rock-salt InAs, +1.6% biaxial strain in the (111) plane; SCAN; calculated bandgap energy 0.00 eV [lab value: unstrained InAs (zinc blende, F-43m): band gap 0.42 eV]
Sr2AlNbO6 (P4/mmm); HSE06; calculated bandgap energy 1.78 eV
rhombohedral ordered Mg$_{0.5}$Zn$_{0.5}$O (R$\bar{3}$m, No. 166), -1.5% uniaxial strain along [11-20]; r²SCAN; lattice constant c 29.42 Å; crystal density 5.352 g/cm³; mean NN distance 2.097 Å; shortest O nearest-neighbour distance 2.084 Å; longest O–neighbour distance in the first coordination sphere 2.159 Å; mean transverse normal strain 0.388 %
trigonal EuLaO$_3$ (P3m1, No. 156); GGA-PBE; highest spin magnetic moment among all atomic sites 6.121 Bohr magnetons
monoclinic Co$_6$Pd$_2$GeSi$_7$ (Pm, No. 6); GGA-PBEsol; V/N 12.3 Å3/atom
orthorhombic SnZnNa$_2$O$_4$ (C222$_1$, No. 20); r²SCAN (remark: doubtful: it includes the strain energy of another functional's geometry); formation energy per atom -1.76 eV per atom
CaCu5-type Ni$_5$La, +1% biaxial strain in the (0001) plane; r²SCAN; net magnetic moment μ 0.28 μB per atom
rhombohedral SnMg$_2$SiO$_6$ (R3, No. 146), +3% biaxial strain in the (0001) plane; GGA-PBE; calculated bandgap energy 2.84 eV